Calculated properties

Q: What does DFT-PBEsol give for cubic SrTiO3 [Pm-3m] (at 2 GPa)?
A: The calculated minimum direct band gap is 2.178 eV.
In the lab, SrTiO3 (perovskite, Pm-3m) at ambient pressure shows a smallest direct gap of 3.75 eV (ellipsometry).

Task: estimate the PBE0@PBE result for rhombohedral MgZnHfSiO6 [R3].
Answer: calculated band gap 6.50 eV

Task: estimate the MACE-MPA-0 (machine-learned potential) result for Sc3BiO6 [R3].
Answer: bulk modulus B 146 GPa

Task: estimate the DFT-r2SCAN result for tetragonal AgO [P42/mmc].
Answer: lowest zone-centre optic mode frequency (negative when imaginary) 115.9 cm^-1